Within LDA (VWN), YIn₃ (#225) (under an applied pressure of 3 GPa) is found to have a density of states within about 0.2 eV of the Fermi energy of 0.691 states/eV per atom and an average Fermi velocity of 7.078 10⁵ m/s. CoPdB (#46) was studied in PW91, where its density of states within about 0.2 eV of the Fermi energy equals 0.934 states/eV per atom, its near-EF spin polarization equals -43.74 % and its largest local magnetic moment (spin contribution) equals 0.737 μ_B. AsTaTe₄ (#65) was studied in PBE, where its density of states within about 0.2 eV of the Fermi energy equals 0.405 states/eV per atom. ZrNbNi₂ (#6) was studied in PBEsol, where its density of states within about 0.2 eV of the Fermi energy equals 1.084 states/eV per atom and its average Fermi velocity equals 1.898 10⁵ m/s. TiV (#141) was studied in r²SCAN, where its density of states within about 0.2 eV of the Fermi energy equals 1.843 states/eV per atom. Si₃C₂Ge (#156) (under an applied pressure of 2 GPa) was studied in WC, where its density of states within about 0.2 eV of the Fermi energy equals 0.258 states/eV per atom. Within PBE+rVV10L, TiRu3Al6 (Amm2) is found to have a density of states within about 0.2 eV of the Fermi energy of 0.420 states/eV per atom. Within PBE+rVV10L, cubic Laves phase ScIr₂ is found to have a density of states within about 0.2 eV of the Fermi energy of 0.673 states/eV per atom. Within optB88-vdW, B1 ScN is found to have a density of states within about 0.2 eV of the Fermi energy of 0.018 states/eV per atom, a Hill shear modulus of 161.6 GPa, a polycrystalline Young's modulus (Hill) of 384.8 GPa, a c11 of 411.5 GPa, a c12 of 105.0 GPa and a c44 of 167.5 GPa. Within PBEsol, SnCdTe2 (R-3m) (+3.38% shear strain between [0001] and [11-20]) is found to have a density of states within about 0.2 eV of the Fermi energy of 0.271 states/eV per atom, an average Fermi velocity of 6.557 10⁵ m/s, a strain energy per atom of 2.680 meV per atom and a shearing stress (τ) of 0.883 GPa. Within SCAN, TiNbMo₂ (#44) is found to have a density of states within about 0.2 eV of the Fermi energy of 0.807 states/eV per atom and an average Fermi velocity of 4.373 10⁵ m/s. Within r²SCAN, KMoAsCl₂ (#187) is found to have a density of states within about 0.2 eV of the Fermi energy of 0.185 states/eV per atom, a near-EF spin polarization of -7.84 % and a largest local magnetic moment (spin contribution) of 1.631 μ_B. Within optB88-vdW, WNbSi₂ (#71) is found to have a density of states within about 0.2 eV of the Fermi energy of 0.557 states/eV per atom and an average Fermi velocity of 6.812 10⁵ m/s. When CoPd3 (phase not stated) at ambient pressure is measured, the ordered moment is 1.92 μB (for Co, neutron diffraction). CoPd₃ (#123) (under an applied pressure of 4 GPa) was studied in r²SCAN, where its density of states within about 0.2 eV of the Fermi energy equals 0.801 states/eV per atom, its average Fermi velocity equals 3.768 10⁵ m/s, its near-EF spin polarization equals -60.67 % and its largest local magnetic moment (spin contribution) equals 2.274 μ_B. In₄GaBi₅ (#160) was studied in PBE+D3(BJ) (remark: doubtful), where its density of states within about 0.2 eV of the Fermi energy equals 0.109 states/eV per atom. PbZnSTe (#123) (under an applied pressure of 1.5 GPa) was studied in LDA+SOC, where its density of states within about 0.2 eV of the Fermi energy equals 0.362 states/eV per atom and its average Fermi velocity equals 5.357 10⁵ m/s. Within rev-vdW-DF2, W₂Re (#69) is found to have a density of states within about 0.2 eV of the Fermi energy of 0.733 states/eV per atom and an average Fermi velocity of 6.851 10⁵ m/s. Within revTPSS, Al (under an applied pressure of 8 GPa) is found to have a density of states within about 0.2 eV of the Fermi energy of 0.363 states/eV per atom and an average Fermi velocity of 14.61 10⁵ m/s. Within r²SCAN, AgCu2Sn (Pm) (+1.2% uniaxial strain along [001]) is found to have a density of states within about 0.2 eV of the Fermi energy of 0.230 states/eV per atom and a stress along the uniaxial loading direction (positive for tension) of 0.616 GPa. In the lab, unstrained CrVO4 (Cmcm) shows an ordered moment of 2.1 μB (powder, for Cr, 4.2 K, low-resolution neutron diffraction). CrVO₄ (#65) (uniaxial [001] strain of -2%) was studied in PBE, where its density of states within about 0.2 eV of the Fermi energy equals 0.361 states/eV per atom, its near-EF spin polarization equals 93.66 %, its largest local magnetic moment (spin contribution) equals 2.291 μ_B, its strain energy per atom equals 4.670 meV per atom and its stress along the uniaxial loading direction (positive for tension) equals -7.391 GPa. Within r²SCAN, a 2D sheet of CrTe₂ (εxx = +1.6%, other strain components zero, x ∥ shortest lattice vector) is found to have a density of states within about 0.2 eV of the Fermi energy of 0.408 states/eV per atom, a near-EF spin polarization of 51.34 % and a largest local magnetic moment (spin contribution) of 2.997 μ_B. Within SCAN, ZrNbC (#10) (at the lattice parameters of TaNbC) is found to have a density of states within about 0.2 eV of the Fermi energy of 0.615 states/eV per atom. Within PBEsol, gamma′-TaCo₃ is found to have a density of states within about 0.2 eV of the Fermi energy of 0.990 states/eV per atom, an average Fermi velocity of 2.520 10⁵ m/s, a Drude plasma energy ħω_p averaged over directions of 4.431 eV and a directionally averaged resistivity–mean free path product of 9.336 10⁻¹⁶ Ω m². Within TPSS, SnZnTe₂ (#166) is found to have a density of states within about 0.2 eV of the Fermi energy of 0.293 states/eV per atom and an average Fermi velocity of 6.827 10⁵ m/s. Within r²SCAN, Ga₂Al₂N₃Sb (#6) (under biaxial strain of -2.25% in the (001) plane, other dimensions fixed) is found to have a density of states within about 0.2 eV of the Fermi energy of 0.083 states/eV per atom. Ir2Cu (Fm-3m) (at 20 GPa) was studied in r²SCAN, where its density of states within about 0.2 eV of the Fermi energy equals 1.294 states/eV per atom and its average Fermi velocity equals 3.953 10⁵ m/s. Within r²SCAN, Mo₄IrPt₂Ag (#25) (under biaxial strain of +1.5% in the (001) plane, other dimensions fixed) is found to have a density of states within about 0.2 eV of the Fermi energy of 0.666 states/eV per atom, a strain energy per atom of 13.55 meV per atom and an average in-plane stress (tensile positive) of 9.260 GPa. Within AM05, SnSi₄C₂Ge₃ (#8) ((001) plane strained biaxially by +2%) is found to have a density of states within about 0.2 eV of the Fermi energy of 0.057 states/eV per atom. MoRe₃ (#139) was studied in PBE, where its density of states within about 0.2 eV of the Fermi energy equals 0.819 states/eV per atom, its average Fermi velocity equals 6.844 10⁵ m/s and its energy relative to the Pmm2 phase equals -5.01 meV per atom. Within PBE, Pt₂P (#129) is found to have a density of states within about 0.2 eV of the Fermi energy of 0.668 states/eV per atom. Within PBEsol, MoNbCN (#156) is found to have a density of states within about 0.2 eV of the Fermi energy of 0.190 states/eV per atom and an average Fermi velocity of 3.587 10⁵ m/s. TaVC2 (P-6m2) (+2% uniaxial strain along [0001], other dimensions held) was studied in PBE, where its density of states within about 0.2 eV of the Fermi energy equals 0.505 states/eV per atom, its strain energy per atom equals 5.564 meV per atom and its stress along the uniaxial loading direction (positive for tension) equals 9.094 GPa.